First-principles data

Ir2O8RuTa (Cmm2) by PBE+U => calculated band gap 0.00 eV
F2Ge (Pnma) by DFT-HSE06 => calculated band gap 5.08 eV
CdI2-type HfSe2 by PBE0@PBE => calculated band gap 1.66 eV [observed: band gap = 1.13 eV (n-type)]
GeSi7 (R3), +0.8% isotropic strain within the (0001) plane by GFN1-xTB (tight binding) => calculated band gap 0.00 eV
1T-PtS2, -1.2% isotropic strain within the (0001) plane by HSE06@PBE => calculated band gap 0.87 eV [observed: unstrained PtS2 (P-3m1): band gap = 0.95 eV (layer-type structure)]
Na2MnCoAs2 (P-4m2), +1.6% biaxial strain in the (110) plane by DFT-PBEsol (remark: doubtful) => calculated band gap 0.00 eV
GeO4Si (Pmn21), shear strain of +4.5% between the [001] and [100] directions by HSE06@PBE => calculated band gap 4.85 eV
K2SbNbO6 (Pmm2) by LAK => calculated band gap 1.57 eV
BO3Y (Pm-3m) by DFT-PBE => calculated band gap 2.58 eV
As2Mg4Te (P-6m2) by GW (G₀W₀@PBE) => calculated band gap 1.49 eV
CdO4Sn3, ultrathin sheet by DFT-PBE => calculated band gap 1.60 eV
cubic CsF3Pb (Pm-3m), +1.5% biaxial (001) strain at constant perpendicular cell length by HSE06@PBE => calculated band gap 3.79 eV
TiMo3S8 (P-6m2), -2% biaxial strain in the (0001) plane by DFT-PBE => calculated band gap 0.00 eV
MoO3, ultrathin sheet by PBE+U => calculated band gap 1.91 eV
B2 CuPd, 12 GPa by WC => calculated band gap 0.00 eV [observed: CuPd (Pm-3m) at ambient pressure: band gap = 0 eV (metallic, no gap)]
Cd2O4SnZn (Pmm2) by DFT-PBEsol => calculated band gap 0.76 eV